Simulation summary

Experiment gives TiAu (Pm-3m) a volume of 17.23 Å³/atom (diffraction). With r2SCAN, we obtain for CsCl-type TiAu a V/N of 17.3 A^3/atom.